We ran r2SCAN on MgZn2-type Re2Sc and found that its net magnetization is 0.00 μ_B/atom.
We ran isotropic Eliashberg theory in r2SCAN on YC4 in Cmcm and found that its superconducting critical temperature Tc (isotropic Migdal–Eliashberg, r2SCAN) is 0.0 K.
When calcite-type InBO3 in R-3c is calculated with r2SCAN, the effective hole mass mh* along the direction of largest mass is 4.03 mₑ, the splitting between the top two valence bands at the VBM is 0.57 eV, the smallest splitting between the lowest and next conduction bands near the conduction band minimum is 3.39 eV and the minimum VB1–VB2 splitting over states near the VBM is 0.19 eV.
We ran DD-RSH-CAM on K2SiH2F4 in Imm2 and found that its theoretical DD-RSH-CAM Eg(min. direct) − Eg(fundamental) is 0.05 eV.
We ran r2SCAN, of the electrons alone, at long wavelengths on IrBaKH6 in F-43m and found that its refractive index (RI) is 1.826 and its birefringence δ is 0.000.
We ran r2SCAN on CdGeN2 in Pna21 and found that its net magnetization is 0.00 μ_B/atom.
We ran r2SCAN on UBaO2Br6 in P21 and found that its mean atomic volume is 34.0 Å³ per atom.
When Cu2ZnCl4 in I-42m is calculated with DD-r2SCANH with spin-orbit coupling, the theoretical VBM–CBM gap is 4.31 eV.
When AlW2VC2 in P63/mmc is calculated with r2SCAN, the D_calc is 11.04 g/cm³, the E_coh per atom is 6.77 eV atom⁻¹ and the electronic DOS g(EF) is 0.572 per eV per atom.
When NaNO in P-1 is calculated with r2SCAN, the ΔEf is -0.80 eV atom⁻¹.
We ran r2SCAN+rVV10 on SnLa4Se3 in Pm-3m and found that its theoretical VBM–CBM gap is 0.00 eV.
When tin telluride in R-3m is calculated with vdW-DF-cx, the mean atomic volume is 32.3 Å³ per atom. In experiments on SnTe (Fm-3m), the volume is 31.11 Å³/atom (diffraction).
We ran r2SCAN on ScVC2 in P-6m2 and found that its mean atomic volume is 10.7 Å³ per atom.
We ran PBE on Zr3CON in Imm2 and found that its ΔEf is -1.75 eV atom⁻¹.
We ran r2SCAN on TaCu3Te3Se in R3m and found that its high-frequency dielectric constant is 7.97, its lowest optical phonon frequency at Γ is 64 cm⁻¹, its highest zone-centre vibrational frequency including the LO shift is 272 cm⁻¹ and its polar coupling factor 1/ε(∞) − 1/ε(0) is 0.0046.
When TaCu2LiS4 in P-42m (temperature: 300) is calculated with Boltzmann equation in PET-MAD, on a structure that the potential relaxed and DFT didn't, the average phonon thermal conductivity at room temperature from Boltzmann transport with an ML potential is 4.87 W/mK, the BTE-calculated κ_latt in the direction of easiest heat flow at room temperature (ML interatomic potential) is 6.38 W/mK, the MLIP-BTE phonon thermal conductivity at room temperature, minimised over all directions is 1.84 W/mK, the ratio of maximum to minimum directional lattice thermal conductivity at room temperature from the Boltzmann transport equation with a machine learning interatomic potential is 3.47, the mean phonon thermal conductivity κph at room temperature for isotopically pure material (Boltzmann transport, machine-learned force field) is 4.89 W/mK and the average fractional linewidth Γ/ω at room temperature from the phonon BTE with an ML potential is 3.7 %.
We ran HSE06 on CsSiH3 in R3m and found that its theoretical VBM–CBM gap is 3.34 eV.
When Al4GaNi3Si in P3m1 is calculated with r2SCAN, the α_sol (flat surface) is 28 %, the LSPR quality factor −ε′/ε″ (λ = 633 nm) is 1.45, the optical reflectivity at a wavelength of 633 nm is 68 % and the luminous transmittance in daylight (10 nm film) is 53 %.
When Pt7Pr5Sr2 in Cmcm is calculated with r2SCAN+rVV10, the degree of current spin polarization (negative when minority-spin dominated) is 0.0 %, the RMS Fermi velocity vF,rms is 4.97 10⁵ m/s, the minimum plasma frequency over all directions is 0.96 eV, the ρλ figure of merit is 19.3 10⁻¹⁶ Ω m², the ρλ figure of merit along the optimum axis is 13.2 10⁻¹⁶ Ω m² and the resistivity–mean free path product along the least favorable axis is 186.6 10⁻¹⁶ Ω m².
When wurtzite-stannite CZTS is calculated with HSE06, the theoretical VBM–CBM gap is 1.25 eV.
When cesium dibromoiodide in Pnma is calculated with r2SCAN+rVV10, the orientation-averaged dn/dp is 83.11 10⁻³ per GPa, the max. stress optical coefficient (SOC) is 102.1 per TPa, the maximum acousto-optic figure of merit M2 for longitudinal waves is 304.89 10⁻¹⁵ s³/kg and the max. Brillouin FOM (n⁷p²/ρv) is 2654.9 10⁻⁹ m² s/kg.
We ran r2SCAN+rVV10 on wurtz-kesterite copper zinc silicon selenide (remark: without LO-TO splitting) and found that its ω_max(Γ) is 413 cm⁻¹.
We ran r2SCAN on Ru2Y3Ge3 in Cmcm and found that its Fermi velocity is 3.02 10⁵ m/s.
We ran r2SCAN on Ga2Zn2Lu in I4/mmm and found that its mean atomic volume is 17.3 Å³ per atom.
We ran scattering in proportion to the density of states in r2SCAN on InRhK2H6 in Fm-3m (temperature: 300, doping: 20) and found that its Seebeck coefficient at room temperature and an electron concentration of 10²⁰ cm⁻³ with a scattering rate proportional to the density of states is -240 uV/K and its Seebeck coefficient at room temperature and a hole concentration of 10²⁰ cm⁻³ (scattering rate proportional to the DOS) is 11 uV/K.
When Tl4TbNa3 in Im-3m is calculated with r2SCAN, the D_calc is 8.27 g/cm³, the decomposition energy ΔEd (compound minus competing phases) is -6 meV per atom and the electronic DOS g(EF) is 0.45 per eV per atom.
We ran r2SCAN on Hg2LaSi2 in I4/mmm and found that its D_calc is 8.67 g/cm³, its decomposition energy ΔEd (compound minus competing phases) is 313 meV per atom and its electronic DOS g(EF) is 0.39 per eV per atom.
We ran LDA on InOsSc2 in Fm-3m and found that its net magnetization is 0.00 μ_B/atom.
We ran r2SCAN on Pb3CaF8 in Pm-3m and found that its pressure coefficient dν/dP of the highest optical mode at Γ is 5.25 cm⁻¹ per GPa, its Grüneisen constant of the highest-wavenumber vibration at the Brillouin zone centre is 1.18, its pressure coefficient of the highest-frequency Raman mode is 5.25 cm⁻¹ per GPa, its minimum Grüneisen parameter of zone-center modes above 50 cm⁻¹ is 1.18, its bulk modulus from hydrostatic compression is 79 GPa and its highest Γ-point phonon frequency without LO–TO splitting is 351 cm⁻¹.
When W4Li2O13 in C2 is calculated with r2SCAN, the static dielectric constant ε0 is 36.8.
When Au2Ra in I41/amd is calculated with anisotropic Eliashberg theory in PBEsol, the critical temperature within the anisotropic Migdal–Eliashberg formalism is 0.0 K.
We ran r2SCAN on TcRuAl2 in P4/nmm and found that its ρ(300 K) for 8 nm × 8 nm wire from r2SCAN is 36.1 μΩ·cm.